First-principles data

Er1 Fe9 Zr2 (R3̄m, No. 166) | r2SCAN meta-GGA (remark: 4f moments left out) | net magnetic moment 1.52 μB/atom
Ba6 O8 Th1 (Fm3̄m, No. 225) | r2SCAN meta-GGA | electronic permittivity by r2SCAN 3.57
Ta4Fe4Si7 (I4/mmm) | r2SCAN meta-GGA | formation energy -0.47 eV/atom
Bi15 In1 Nb16 O64 (P1, No. 1) | HSE06 hybrid DFT | theoretical band gap 3.79 eV
Pd3 Si3 Zr1 (Cmcm, No. 63), Hᵢ defect | r2SCAN meta-GGA | change of the cell's net moment with one H atom added 0.00 μB
Al1 Ga2 N3 (Imm2, No. 44) | HSE06 hybrid DFT | theoretical band gap 3.77 eV; vs experiment: Al1 Ga2 N3 (alloy, P63mc): band gap = 4.09 eV (film, photoluminescence peak)
Pd5 Sb1 Se1 (P4/mmm, No. 123) | r2SCAN meta-GGA | density 10.29 g/cm³ | energy above competing phases 79 meV/atom | cohesive energy 3.93 eV/atom | states at Fermi level 0.67 per eV per atom
SrAlSiN3 (P21) | HSE06 hybrid DFT | theoretical least direct gap 4.76 eV | density 4.20 g/cm³ | energy above competing phases 6 meV/atom; vs experiment: SrAlSiN3 (orthorhombic, Cmc21): density = 4.145 g/cm³ (calculated from X-ray cell)
perovskite SrIrO₃ | r2SCAN meta-GGA | elongation of the equilibrium shape 1.16 | flatness of the equilibrium shape 1.06 | share of the equilibrium shape on its main form of face 28 % | mean surface energy of the equilibrium shape 1.16 J/m² | formation energy of a 5 nm particle -1.683 eV per atom | sphericity of the equilibrium shape 0.95
Ag5 Ba1(213̄0) surface (P6/mmm, No. 191) | r2SCAN meta-GGA | surface energy 0.75 J/m2
ordered MgSnAs₁.₅P₀.₅ (C2, No. 5), Naᵢ defect | r²SCAN+rVV10 | volume that one added Na atom takes up 21.8 Å³ | change of the cell's net moment with one Na atom added 0.00 μB
Nb5 S2 (I4/mmm, No. 139) | r²SCAN+rVV10 | net magnetic moment 0.00 μB/atom
K4 P2 Zn1(0001) surface (R3̄m, No. 166) | r2SCAN meta-GGA | ionization energy 2.49 eV
Ba2 Hf1 S4 (I4/mmm, No. 139) | r²SCAN+rVV10 | formation energy -2.26 eV/atom
Ag2 Cd1 S1 Se3 Sn1(010) surface (Cm, No. 8) | the study of adsorption in HSE06+D4 (starting from r²SCAN+rVV10's structures) (remark: at this coverage) | adsorption energy of H by HSE06+D4 0.71 eV
Be1 Cd4 Te5 (I4̄, No. 82), Li_Be defect | the study of a defect (r²SCAN+rVV10, against HSE06's band edges) | defect's formation energy in mid-gap, under the growth that favours it 0.10 eV | defect's formation energy in mid-gap on its cheapest site, under the growth that favours it 0.10 eV
wurtsalt ZnZrN2 (P3m1) | HISS | theoretical band gap by HISS 3.77 eV | theoretical excess of the least direct gap over the band gap by HISS 0.80 eV
N1 Pt1 Ti3 (Cmcm, No. 63) | r2SCAN meta-GGA | density 8.57 g/cm³ | energy above competing phases 39 meV/atom | cohesive energy 6.21 eV/atom | states at Fermi level 0.65 per eV per atom
La1 Mo1 O4 (C2/c, No. 15) | r²SCAN+U | largest atomic moment 0.48 μB | magnetisation 0.00 T | lead of parallel spins over the best other order -2 meV per magnetic atom
Ag2 Hg1 S2 Sn1 Te2 (C2, No. 5) | HSE06 with spin-orbit coupling where it matters, at 300 K | density-of-states mass of the holes in HSE06 0.48 mₑ
Cu1 F32 Hg7 Rb16 (Pmmm, No. 47) | r²SCAN0 (remark: the magnetic order is undecided) | largest atomic moment 0.85 μB | magnetisation 0.01 T
Ca6TiO8 (Fm-3m) | HSE06 hybrid DFT | theoretical least direct gap 5.20 eV
Ca2 Ga3(013) surface (Immm, No. 71) | r2SCAN meta-GGA (remark: perhaps lowered by a distortion) | surface energy 0.83 J/m2
Au1 Mn1(101) surface (P4/mmm, No. 123) | r2SCAN meta-GGA | work function 4.31 eV
Ho1 Nd1 O7 Zr2 (Imma, No. 74) | r2SCAN meta-GGA | density 6.77 g/cm³ | energy above competing phases 37 meV/atom
O4 Sn1 Ti1(010) surface (Cmmm, No. 65) | r²SCAN+U | surface energy 1.06 J/m2
N1 Si3 V5(112̄2) surface (P6₃/mcm, No. 193) | r2SCAN meta-GGA | work function 4.38 eV
Na1 Sr2 (C2/m, No. 12) | r2SCAN meta-GGA | volume 50.2 Å³/atom
In2 Mg1 N2 (R3̄m, No. 166), carriers: electrons | HSE06 hybrid DFT (remark: or more) | least vertical distance from the electrons' band to the next, near its edge, in HSE06 3 eV
ordered Hf₀.₅Ti₀.₅Si₂O₆(110) surface (C2, No. 5) | r2SCAN meta-GGA | surface energy 0.92 J/m2
Hf1 Si1(010) surface (Cmcm, No. 63) | r2SCAN meta-GGA | surface energy 1.83 J/m2
Ga1 Pt6 Ti1 (P4/mmm, No. 123) | r2SCAN meta-GGA | density 17.84 g/cm³ | energy above competing phases -5 meV/atom | cohesive energy 5.93 eV/atom | states at Fermi level 0.50 per eV per atom